DFT results

HSEsol run on hexagonal RbCdSb (No. 187) finished: calculated band gap = 0.60 eV
r2SCAN run on monoclinic K3ErO3 (No. 12) (remark: 4f levels left out) finished: calculated band gap = 2.71 eV
HSE06 run on monoclinic Ca4Sb2O (No. 11) finished: calculated band gap = 1.13 eV
r2SCAN run on orthorhombic LuFeB4 (No. 65) finished: calculated band gap = 0.00 eV
HSE06 run on LiTlBaMgF6 (F-43m) finished: calculated band gap = 6.24 eV
HSE06 run on cubic K2MnPdF6 (No. 225) finished: calculated band gap = 2.68 eV
evGW0 run on rhombohedral SrCaSn2N4 (No. 166) finished: calculated band gap = 2.41 eV
GW (G0W0 from r2SCAN) run on monoclinic Lu2O2(SO4) (No. 15) finished: calculated band gap = 8.08 eV
HSE06 run on orthorhombic LuAlSe3 (No. 36) finished: calculated band gap = 2.73 eV
HSE06 run on AgGaO2 (I-42d) finished: calculated band gap = 1.63 eV [experiment: AgGaO2 (β, cristobalite type): band gap = 2.18 eV]
r2SCAN run on NaBaPt4Ga2 (P-6m2) finished: calculated band gap = 0.00 eV
r2SCAN+U run on orthorhombic CoZrF6 (No. 38) finished: calculated band gap = 4.34 eV
GW (G0W0 from r2SCAN) run on cubic Sr3PCl3 (No. 221), start: r²SCAN finished: calculated band gap = 3.44 eV
PBE run on trigonal KCu3S2 (No. 164), without spin polarization finished: calculated band gap = 1.43 eV [experiment: KCu3S2 (C2/m): band gap = 1.46 eV (powder, UV-vis absorption)]
r2SCAN+U run on cubic La2BeNiO6 (No. 225) finished: calculated band gap = 0.99 eV
DD-r2SCANH run on KH2PO4 (Fdd2) finished: calculated band gap = 10.37 eV [experiment: KH2PO4 (tetragonal paraelectric, I-42d): band gap = 7.6 eV]
DD-r2SCANH run on spinel-like LiCoO2 finished: calculated band gap = 4.47 eV
HSE06 run on monoclinic LiAgS (No. 12) finished: calculated band gap = 1.78 eV
r2SCANh run on monoclinic La3YN2Te3 (No. 8) finished: calculated band gap = 1.67 eV
HSE06 run on trigonal Bi2Cd2Zr3S11 (No. 164) finished: calculated band gap = 1.33 eV
HSE06 run on orthorhombic NaLiAuSb (No. 59) finished: calculated band gap = 0.30 eV
HSE06 run on RbTlTeBr6 (F-43m) finished: calculated band gap = 2.38 eV
r2SCAN run on hexagonal K2NpF6 (No. 189) finished: calculated band gap = 1.63 eV
GW (G0W0 from r2SCAN) run on hexagonal CsBaBi (No. 194), start: r²SCAN finished: calculated band gap = 1.19 eV
HSE06 run on BeNbBr6 (P1) finished: calculated band gap = 0.99 eV
r2SCAN run on zeta-Mn2N finished: calculated band gap = 0.00 eV
HSE06 run on cubic Tl3NbTe4 (No. 217) finished: calculated band gap = 1.82 eV
HSE06 run on orthorhombic Li2PtS2 (No. 71) finished: calculated band gap = 2.09 eV
HSE06 run on rhombohedral CdAs2Te4 (No. 166) finished: calculated band gap = 0.70 eV
r2SCAN run on BaMg(SO4)2 (P-3) finished: calculated band gap = 6.93 eV
r2SCAN run on orthorhombic Hf2Ni3Si4 (No. 64) finished: calculated band gap = 0.00 eV
HSE06 run on Cs3Au3Sb2 (Cmce) finished: calculated band gap = 1.74 eV